First-principles data

PbBr2 in Pnnm, temperature: 300; self-consistent phonons (a learned potential corrected by PBEsol, on DFT's structure as the potential relaxed it when warm); static frequency of the softest superlattice mode at 300 K from SCPH using an interatomic potential corrected to PBEsol: 13 cm-1; lowest static phonon frequency among modes that double the unit cell at 300 K from SCPH using a potential corrected to PBEsol: 15 cm-1; static frequency ω of the lowest-lying q = 0 optical phonon at T = 300 K by SCPH on a PBEsol-corrected potential: 22 cm-1; anharmonicity measure σ^A at 300 K (SCPH, structure relaxed with a PBEsol-corrected MLIP): 0.42; average atomic volume at 300 K calculated within SCPH on a PBEsol-corrected potential: 37.04 Å^3/atom; vibrational Helmholtz free energy F_vib at T = 300 K from SCPH calculations with a PBEsol-corrected interatomic potential: -96.2 meV per atom [experiment: PbBr2 (Pnma): volume 30.34 Å³/atom (diffraction)]
Hf2NaPS2 in P-3m1, No. 164, temperature: 300; self-consistent phonons (a learned potential corrected by PBEsol, on DFT's structure as the potential relaxed it when warm); static frequency of the softest superlattice mode at 300 K from SCPH using an interatomic potential corrected to PBEsol: 28 cm-1; lowest static phonon frequency among modes that double the unit cell at 300 K from SCPH using a potential corrected to PBEsol: 28 cm-1; static frequency ω of the lowest-lying q = 0 optical phonon at T = 300 K by SCPH on a PBEsol-corrected potential: 95 cm-1; degree of anharmonicity at 300 K from SCPH with a PBEsol-corrected machine-learning potential: 0.20; average atomic volume at 300 K calculated within SCPH on a PBEsol-corrected potential: 18.85 Å^3/atom; vibrational Helmholtz free energy F_vib at T = 300 K from SCPH calculations with a PBEsol-corrected interatomic potential: -7.2 meV per atom
CdKI3 in Cmcm, No. 63, temperature: 300; self-consistent phonons (a learned potential corrected by PBEsol, on DFT's structure as the potential relaxed it when warm); static frequency of the softest superlattice mode at 300 K from SCPH using an interatomic potential corrected to PBEsol: 17 cm-1; lowest static phonon frequency among modes that double the unit cell at 300 K from SCPH using a potential corrected to PBEsol: 17 cm-1; static frequency ω of the lowest-lying q = 0 optical phonon at T = 300 K by SCPH on a PBEsol-corrected potential: 28 cm-1; anharmonicity measure σ^A at 300 K (SCPH, structure relaxed with a PBEsol-corrected MLIP): 0.43; average atomic volume at 300 K calculated within SCPH on a PBEsol-corrected potential: 37.07 Å^3/atom; vibrational Helmholtz free energy F_vib at T = 300 K from SCPH calculations with a PBEsol-corrected interatomic potential: -87.6 meV per atom
MgTi4C2S in P-6m2, temperature: 300; self-consistent phonons (a learned potential corrected by PBEsol, on DFT's structure as the potential relaxed it when warm); static frequency of the softest superlattice mode at 300 K from SCPH using an interatomic potential corrected to PBEsol: 26 cm-1; lowest static phonon frequency among modes that double the unit cell at 300 K from SCPH using a potential corrected to PBEsol: 26 cm-1; static frequency ω of the lowest-lying q = 0 optical phonon at T = 300 K by SCPH on a PBEsol-corrected potential: 104 cm-1; degree of anharmonicity at 300 K from SCPH with a PBEsol-corrected machine-learning potential: 0.15; average atomic volume at 300 K calculated within SCPH on a PBEsol-corrected potential: 13.81 Å^3/atom; vibrational Helmholtz free energy F_vib at T = 300 K from SCPH calculations with a PBEsol-corrected interatomic potential: 41.5 meV per atom
tetragonal ZrOS in P4/nmm, temperature: 300; self-consistent phonons (a learned potential corrected by PBEsol, on DFT's structure as the potential relaxed it when warm); static frequency of the softest superlattice mode at 300 K from SCPH using an interatomic potential corrected to PBEsol: 87 cm-1; lowest static phonon frequency among modes that double the unit cell at 300 K from SCPH using a potential corrected to PBEsol: 87 cm-1; static frequency ω of the lowest-lying q = 0 optical phonon at T = 300 K by SCPH on a PBEsol-corrected potential: 164 cm-1; degree of anharmonicity at 300 K from SCPH with a PBEsol-corrected machine-learning potential: 0.17; average atomic volume at 300 K calculated within SCPH on a PBEsol-corrected potential: 13.56 Å^3/atom; vibrational Helmholtz free energy F_vib at T = 300 K from SCPH calculations with a PBEsol-corrected interatomic potential: 32.4 meV per atom [experiment: ZrOS (P213): volume 15.40 Å³/atom (diffraction)]
RbSbTe2 in R-3m, No. 166, temperature: 300; self-consistent phonons (a learned potential corrected by PBEsol, on DFT's structure as the potential relaxed it when warm); static frequency of the softest superlattice mode at 300 K from SCPH using an interatomic potential corrected to PBEsol: 24 cm-1; lowest static phonon frequency among modes that double the unit cell at 300 K from SCPH using a potential corrected to PBEsol: 24 cm-1; static frequency ω of the lowest-lying q = 0 optical phonon at T = 300 K by SCPH on a PBEsol-corrected potential: 54 cm-1; lowest static ω_opt(Γ) if that mode is polar (SCPH, 300 K, PBEsol-corrected potential): 54 cm-1; anharmonicity measure σ^A at 300 K (SCPH, structure relaxed with a PBEsol-corrected MLIP): 0.31; average atomic volume at 300 K calculated within SCPH on a PBEsol-corrected potential: 36.97 Å^3/atom